Computed values

SnCa4GeS6 (No. 12) was studied in SCAN+rVV10, where its mh* (harmonic average over directions) equals 0.357 m_0.

Ag3SbO4 (No. 15) (on the lattice of Ag3AsO4) was studied in BEEF-vdW, where its N(E) within ~0.4 eV of EF equals 0.245 states/eV per atom.

SrAsH (R3m) was studied in WC, where its lowest photon energy hν with α ≥ 10 μm⁻¹ equals 1.769 eV, its reflectance (589 nm) equals 32.63 %, its real part of the complex refractive index at 589 nm equals 3.436, its k at 589 nm equals 0.851, its real part of the complex refractive index at 193 nm equals 1.629 and its k at 193 nm equals 1.889.

Within MACE-MPA-0 (machine-learned potential), U3O8 (No. 162) is found to have a mean atomic volume of 14.2 Å³/atom. In the lab, U3O8 (P-31m) shows a volume of 15.12 Å³/atom (diffraction).

InIr2Ti2 (No. 127) was studied in vdW-DF-cx (remark: doubtful: it includes the strain energy of another functional's geometry), where its E_f equals -0.67 eV atom⁻¹.

Within DFT-LDA, Ga3Zn3Cd2 (No. 155) is found to have a mean atomic volume of 16.8 Å³/atom.

TiNb2Si2 (P4/mbm) (-2.25% biaxial strain in the (001) plane, other dimensions held) was studied in r2SCAN meta-GGA, where its N(E) within ~0.2 eV of EF equals 0.241 states/eV per atom, its E_strain equals 25.37 meV/atom and its mean biaxial stress (tension positive) equals -11.83 GPa.

Within r2SCAN meta-GGA, Al2AuNi3 (No. 191) is found to have a computed bandgap of 0.00 eV.

Within DFT (PBEsol), Al6Zn4TiHf (No. 121) is found to have a N(E) within ~0.4 eV of EF of 0.428 states/eV per atom.

Within rev-vdW-DF2, HfOI2 (No. 160) is found to have a Hill-averaged shear modulus GH of 21.75 GPa, an aggregate Young's modulus Y (VRH) of 56.55 GPa, an elastic constant C11 of 157.6 GPa, an elastic constant C12 of 76.77 GPa and an elastic constant C13 of 9.90 GPa.

Ru2CdP (No. 63) was studied in MACE-MPA-0 (machine-learned potential) (remark: doubtful: it relaxed to a cell whose proportions differ from the given one's by over 8%), where its bulk modulus equals 138 GPa.

Within r2SCAN meta-GGA, Al3Ga3N4P2 (No. 156) (-4.5% uniaxial strain along [11-20], other dimensions held) is found to have an average nearest-neighbor distance of 1.978 Å, a minimum distance from Ga to its nearest neighbors of 1.957 Å and a longest Ga–X distance (X = first-shell neighbor) of 2.196 Å.

KFeO3 (Pm-3m) (spins up-up-down) was studied in DFT-LDA, where its net magnetic moment μ equals 0.28 Bohr magnetons per atom.

Within r2SCAN+rVV10, Nb2Ni (P4/nmm) is found to have an E_f of -0.09 eV atom⁻¹.

Within DFT (PBEsol), CoMn (No. 221) (+3% uniaxial strain along [001]) is found to have a net magnetic moment μ of 2.00 Bohr magnetons per atom.

Within HSE06 hybrid DFT, AlGa4As3Sb2 (No. 44) (at 1 GPa) is found to have a computed bandgap of 1.05 eV.

beta-Ni4Mo (-1.5% uniaxial strain along [110]) was studied in DFT (PBEsol), where its N(E) within ~0.2 eV of EF equals 1.033 states/eV per atom, its E_strain equals 1.987 meV/atom and its σ_uniaxial (tensile > 0) equals -3.505 GPa.

Cs4CrTe4 (I-42m) was studied in MS2, where its net magnetic moment μ equals 0.22 Bohr magnetons per atom.

Within PET-OMat-S (machine-learned potential), GaBiSn2Se2S3 (No. 8) is found to have an E_f of -0.40 eV atom⁻¹.

Hf2WSe3Te3 (No. 8) (at 4 GPa) was studied in rVV10, where its N(E) within ~0.2 eV of EF equals 0.471 states/eV per atom, its Hill-averaged shear modulus GH equals 29.22 GPa, its aggregate Young's modulus Y (VRH) equals 75.44 GPa and its νH equals 0.291.

Within HLE17, Cu3Ti2 (No. 129) is found to have a net magnetic moment μ of 0.17 Bohr magnetons per atom.

NiCu3 (No. 194) was studied in DFT (PBEsol), where its E_f equals 0.02 eV atom⁻¹.

NiPd2Fe (No. 10) (at 4 GPa) was studied in DFT (PBEsol), where its N(E) within ~0.2 eV of EF equals 0.971 states/eV per atom, its mean Fermi velocity ⟨vF⟩ equals 3.019 10⁵ m/s, its spin polarisation in the vicinity of the Fermi level equals -69.35 % and its highest spin moment of any atom equals 2.966 Bohr magnetons.

Ni3LuSi2 (No. 191) was studied in r2SCAN+rVV10, where its N(E) within ~0.2 eV of EF equals 0.611 states/eV per atom.